hexagonal Co3O8Zn2 (P63mc, #186) by HSE06 -> calculated smallest direct gap 2.36 eV
triclinic C12H8CdN2O5 (P-1, #2) by HSE06 -> calculated smallest direct gap 3.64 eV, bandgap calculated with spin–orbit coupling (SOC) 3.51 eV
monoclinic Ag6Si2O7 (silver pyrosilicate) (C2/m, #12) by HSE06 -> calculated smallest direct gap 1.46 eV, bandgap calculated with spin–orbit coupling (SOC) 1.45 eV
Ca2Al2Se5 (P-3m1) by HSE06 -> calculated smallest direct gap 1.69 eV, bandgap calculated with spin–orbit coupling (SOC) 1.55 eV, calculated Eg^dir (with SOC) 1.55 eV
orthorhombic Ba2LiTe5U (Cmc21, #36) by HSE06 -> calculated smallest direct gap 0.44 eV
IrVI6 (P-31m) by HSE06 -> calculated smallest direct gap 1.76 eV, bandgap calculated with spin–orbit coupling (SOC) 1.64 eV
tetragonal Br2FK (P4/mmm, #123) by HSE06 -> calculated smallest direct gap 2.65 eV, bandgap calculated with spin–orbit coupling (SOC) 2.46 eV
Li4AlSbO6 (C2) by HSE06 -> calculated smallest direct gap 6.20 eV, bandgap calculated with spin–orbit coupling (SOC) 6.01 eV, calculated Eg^dir (with SOC) 6.20 eV
monoclinic Cl6CuKMo (C2/c, #15) by HSE06 -> calculated smallest direct gap 1.62 eV
rhombohedral Rh2S3 (rhodium sesquisulfide) (R-3c, #167) by r2SCAN -> calculated smallest direct gap 0.83 eV [experimental value: Rh2S3 (Pbcn): band gap = 0.8 eV (300 K, thermal activation)]
monoclinic AgAs2NaO6 (C2/c, #15) by r2SCAN -> calculated smallest direct gap 1.75 eV
rhombohedral Cl6Li2RbY (R-3, #148) by HSE06 -> calculated smallest direct gap 6.85 eV, bandgap calculated with spin–orbit coupling (SOC) 6.64 eV
orthorhombic MoO2Cl2 (molybdenum(VI) dichloride dioxide) (Pmm2, #25) by HSE06 -> calculated smallest direct gap 2.37 eV, bandgap calculated with spin–orbit coupling (SOC) 2.33 eV
monoclinic CePbRb2Se4 (P2/m, #10) by HSE06 -> calculated smallest direct gap 1.26 eV, bandgap calculated with spin–orbit coupling (SOC) 1.12 eV, calculated Eg^dir (with SOC) 1.16 eV
tetragonal Ca4PbSn (P4/mmm, #123) by HSE06 -> calculated smallest direct gap 1.13 eV, bandgap calculated with spin–orbit coupling (SOC) 0.64 eV, calculated Eg^dir (with SOC) 0.82 eV
monoclinic CrMgO6Pa (C2, #5) by HSE06 -> calculated smallest direct gap 2.30 eV, bandgap calculated with spin–orbit coupling (SOC) 2.03 eV
trigonal K3LaO6Sb2 (P-3m1, #164) by HSE06 -> calculated smallest direct gap 4.46 eV, bandgap calculated with spin–orbit coupling (SOC) 4.05 eV, calculated Eg^dir (with SOC) 4.39 eV
rhombohedral CaISeTl (R3m, #160) by HSE06 -> calculated smallest direct gap 3.11 eV, bandgap calculated with spin–orbit coupling (SOC) 2.47 eV, calculated Eg^dir (with SOC) 2.87 eV
Dy(IO3)3 (P21/c) by HSE06 (remark: 4f levels left out) -> calculated smallest direct gap 4.96 eV, bandgap calculated with spin–orbit coupling (SOC) 4.86 eV, calculated Eg^dir (with SOC) 4.92 eV
monoclinic I6Na3Y (C2, #5) by HSE06 -> calculated smallest direct gap 4.31 eV, bandgap calculated with spin–orbit coupling (SOC) 3.89 eV, calculated Eg^dir (with SOC) 4.12 eV
trigonal CdCl6KSc (P-31c, #163) by r²SCAN+rVV10 -> calculated smallest direct gap 4.21 eV
RbVOBr4 (C2) by HSE06 -> calculated smallest direct gap 1.97 eV, bandgap calculated with spin–orbit coupling (SOC) 1.92 eV
pyrite-type MgSe2 by HSE06 -> calculated smallest direct gap 2.87 eV, bandgap calculated with spin–orbit coupling (SOC) 2.63 eV
monoclinic Na3PaPb2Se6 (C2/m, #12) by HSE06 -> calculated smallest direct gap 2.27 eV, bandgap calculated with spin–orbit coupling (SOC) 2.08 eV, calculated Eg^dir (with SOC) 2.12 eV